DFT results

GeO6Se2 (P21/c, #14) (under biaxial strain of +0.5% in the (100) plane) was studied in MACE-MPA-0+D3(BJ) (machine-learned potential) (remark: doubtful: it relaxed to a cell whose proportions differ from the given one's by over 8%), where its volume per atom equals 14.1 A^3/atom.
AlGa2Ni2 (P-3m1, #164) (under biaxial strain of -0.5% in the (0001) plane) was studied in SOGGA, where its theoretical band gap equals 0.00 eV.
MoPt (Pmma, #51) was studied in DFT-r2SCAN, where its volume per atom equals 15.1 A^3/atom.
GeS (P3m1, #156) was studied in DFT-HSE06, where its theoretical direct gap E_g,dir equals 2.459 eV. Measurements on GeS (Pnma) find a smallest direct gap of 1.59 eV (single crystal, 295 K, photoreflectance).